[HSE06] La5Nd3O12 (P3m1) (remark: 4f levels left out): computed band gap = 5.3 eV
[HSE06] Al4Nb3O14 (P-1, #2): computed band gap = 1.9 eV
[HSE06] Cs2AgNbTe4 (Fddd, #70): computed band gap = 1.9 eV
[HSE06] La2O(CO3)2 (P42/m, #84): computed band gap = 5.5 eV
[HSE06] Ba23Pb(BO3)8P8 (P3m1): computed band gap = 2.3 eV
[r²SCAN] rhombohedral Y2Co17: computed band gap = 0.0 eV; vs expt.: band gap = 0 eV (Th2Zn17 type, metallic, no gap)
[HSE06] ordered Zr0.25Ti0.75O2 (C222, #21): computed band gap = 3.8 eV
[r²SCAN] Mg4ZnO5 (C2/m): computed band gap = 4.3 eV
[HSEsol] ZnAlPS (P3m1, #156): computed band gap = 2.9 eV
[HSE06] Hg9Cd9Zn2Te4S16 (P2): computed band gap = 1.1 eV
[HSE06] LaRhAs (I41md, #109): computed band gap = 0.0 eV
[HSE06] wulfenite (lead molybdate) (I41/a, #88): computed band gap = 4.0 eV
[r²SCAN] La2Si3 (Cmcm, #63): computed band gap = 0.0 eV
[HSE06] Th2Pt2PbSn (P-4m2, #115): computed band gap = 1.0 eV
[HSE06] rubidium perchlorate (I41/amd, #141): computed band gap = 7.8 eV
[HSE06+D3] AgZn2AlSe4 (I-4, #82): computed band gap = 2.2 eV
[HSE06+D3] WO(PO4)F (Cmcm, #63): computed band gap = 4.6 eV
[HSE06] Cd(NH3)4C2O4 (P-1, #2): computed band gap = 4.8 eV
[HSE06] Ag2BeSiO4 (Pca21, #29): computed band gap = 2.3 eV
[HSE06] Bi3O4Cl (P2/c, #13): computed band gap = 3.5 eV; vs expt.: Bi3O4Cl (phase not stated): band gap = 2.8 eV
[r²SCAN+rVV10] NaMgAl13Te20 (P1, #1): computed band gap = 1.8 eV
[HSE06] chalcopyrite magnesium silicon phosphide (I-42d, #122): computed band gap = 2.0 eV; vs expt.: band gap = 2.34 eV (chalcopyrite, UV-vis-NIR transmittance)
[G0W0 with spin-orbit coupling] ScIn3O6 (R3, #146): computed band gap = 4.0 eV
[HSE06] Ga4SnSe7 (Pc, #7): computed band gap = 2.6 eV; vs expt.: band gap = 2.55 eV